Computed values

Compound & Space group & System & experiment & Functional & Remark & V/N [A^3/atom] \\
\hline
CdRuNi₂C & P4/mmm & - & - & HSE06 & - & 12 \\
scandium oxide & P6₃mc & 12 GPa & Sc2O3 (Ia-3) at ambient pressure: volume 11.89 Å³/atom (296 K, diffraction) & SCAN & - & 11 \\
WCu₆Al₅ & Cmmm & - & - & HSE06 & - & 13 \\
In₅GaSb₆ & C222 & +2% (010) biaxial strain & - & rMS-RPBEl & - & 35 \\
MnFe3C4 & Pmm2 & - & - & LDA & - & 7 \\
titanite-type CaGe2O5 & C2/c & at 16 GPa & CaGe2O5 (P1) at ambient pressure: volume 11.28 Å³/atom (diffraction) & MACE-MPA-0 (machine-learned potential) & - & 11 \\
TaNb₂MoS₈ & Pmm2 & 0.5 GPa & - & rev-vdW-DF2 & - & 19 \\
Cu2CdGeSe4 & C2 & - & - & PBEsol & - & 23 \\
MgCu₄P₂ & R-3m & under uniaxial strain of +1% in the [11-20] direction & - & PBEsol & - & 13 \\
C₅H₁₀CdN₄O₄S₂ & P2₁2₁2₁ & 6 GPa & - & PBEsol+D3(BJ) & - & 9 \\
Cs₄TlAs₃ & Pmm2 & - & - & r²SCAN & - & 42 \\
ZrS₅ & Cmcm & - & - & rev-vdW-DF2 & - & 22 \\
CsMg₃ZnBiAs₂ & Pmm2 & - & - & r²SCAN & - & 28 \\
InGaP₂ & P3m1 & -4.5% (0001) biaxial strain & - & PET-OMAD-S (machine-learned potential) & - & 21 \\
TiNi₄Zn₂Ge & P4/mmm & P4/mmm-type order, 33% pairs of dissimilar atoms & - & PBEsol & - & 12 \\
strontium hydride & P6₃/mmc & - & SrH2 (Pnma): volume 14.93 Å³/atom (293 K, diffraction) & SevenNet-l3i5 (machine-learned potential) & - & 14 \\
C₁₂H₁₀Cl₂HgN₂O₄ & P-1 & -3% (001) biaxial strain & unstrained C12H10Cl2HgN2O4 (P-1): volume 11.63 Å³/atom (298 K, diffraction) & PET-OMat-S+D3(BJ) (machine-learned potential) & - & 11 \\
Fe₇Sn & I4/mmm & - & - & r²SCAN & - & 13 \\
Zr₂NbMo₃ & R-3m & - & - & PET-MAD-S 1.6 (machine-learned potential) & - & 19 \\
D019 Ni₃In & - & 16 GPa & - & PBEsol & - & 12 \\
SbOBr & P4/nmm & - & - & vdW-DF-cx & doubtful: it relaxed to a cell whose proportions differ from the given one's by over 8% & 20 \\
Gd₅Ga₂P & Amm2 & - & - & PBE+U & - & 26 \\
SrCoAl₂ & P2₁/m & - & - & PBEsol & - & 20 \\
Y6IrSe12 & R-3 & - & - & MACE-MPA-0 (machine-learned potential) & - & 26 \\